Computed values

With HSE06, we obtain for I on the Cl site (site 2 of 3) in β-Y₂NCl₃ (site fraction 1/18) a calculated width of the largest electronic gap close to EF of 3.119 eV and a calculated highest occupied to lowest unoccupied eigenvalue gap of 3.119 eV.
With HSE06, we obtain for Ba on the La site (site 2 of 2) in ScYLa₂O₆ in R3 (site fraction 1/6) a calculated width of the largest electronic gap close to EF of 4.707 eV, a calculated highest occupied to lowest unoccupied eigenvalue gap of 0.000 eV, a net spin magnetisation per cell of 1 Bohr magnetons and a largest atomic spin magnetic moment of 0.243 Bohr magnetons.
With r2SCAN, we obtain for Se on the S site (site 1 of 4) in Ta₂Cu₃Tl₃S₈ in P1 (site fraction 1/16) a calculated width of the largest electronic gap close to EF of 2.029 eV and a calculated highest occupied to lowest unoccupied eigenvalue gap of 2.029 eV.
With PBEsol, we obtain for B substituting for Si in Zn2SiO4-V in Imma (1 in 4) a calculated width of the largest electronic gap close to EF of 2.588 eV and a calculated highest occupied to lowest unoccupied eigenvalue gap of 0.000 eV. Experiment gives undoped Zn2SiO4 (willemite, R-3) a band gap of 5.4 eV.
With HSE06, we obtain for Cd on the Tl site in AlTl₂F₅ in Cmcm (site fraction 1/8) a calculated width of the largest electronic gap close to EF of 2.603 eV, a calculated highest occupied to lowest unoccupied eigenvalue gap of 1.599 eV, a net spin magnetisation per cell of 1 Bohr magnetons and a largest atomic spin magnetic moment of 0.249 Bohr magnetons.
Calculations on S substituting for Se (site 4 of 4) in BaHgSe2 in Pmc21 (1 in 16) with PBEsol yield a calculated width of the largest electronic gap close to EF of 0.844 eV and a calculated highest occupied to lowest unoccupied eigenvalue gap of 0.844 eV. In experiments on undoped BaHgSe2 (Pmc21), the band gap is 1.56 eV (optical diffuse reflectance spectroscopy).
Calculations on Si substituting for N (next to 4 In) in In4GaN5 in I-4 (1 in 15) with HSE12 yield a calculated width of the largest electronic gap close to EF of 0.540 eV, a calculated highest occupied to lowest unoccupied eigenvalue gap of 0.540 eV, a net spin magnetisation per cell of 1 Bohr magnetons and a largest atomic spin magnetic moment of 0.271 Bohr magnetons. As measured, Ga0.2In0.8N (alloy, P63mc) has a band gap of 0.98 eV (film, 10 K, photoluminescence).
With r²SCAN+rVV10, we obtain for SrBi2O6 in P-31m a calculated width of the largest electronic gap close to EF of 1.775 eV and a calculated highest occupied to lowest unoccupied eigenvalue gap of 1.775 eV. In the lab, SrBi2O6 (P-31m) shows an optical gap of 1.93 eV (diffuse reflectance).
With PBEsol+D3(BJ), we obtain for Si on the In site (site 2 of 2) in Al₃In₂BAs₆ in Cm (site fraction 1/6) a calculated width of the largest electronic gap close to EF of 0.633 eV and a calculated highest occupied to lowest unoccupied eigenvalue gap of 0.000 eV.
Calculations on Fe on the S site (site 1 of 3) in ZrS₃ (zirconium trisulphide) in P2₁/m (8.33% Fe doping) with LDA yield a calculated width of the largest electronic gap close to EF of 0.549 eV and a calculated highest occupied to lowest unoccupied eigenvalue gap of 0.549 eV. Measurements on undoped ZrS3 (P21/m) find a band gap of 1.91 eV.
With LDA, we obtain for a 2D sheet of Pt₂HfS₃Se₃ a calculated width of the largest electronic gap close to EF of 0.609 eV and a calculated highest occupied to lowest unoccupied eigenvalue gap of 0.609 eV.
With HSE06, we obtain for Sb on the Si site in ZnAg₂SiTe₄ in I4̄ (20% Sb doping) a calculated width of the largest electronic gap close to EF of 0.512 eV, a net spin magnetisation per cell of 1 Bohr magnetons and a largest atomic spin magnetic moment of 0.118 Bohr magnetons.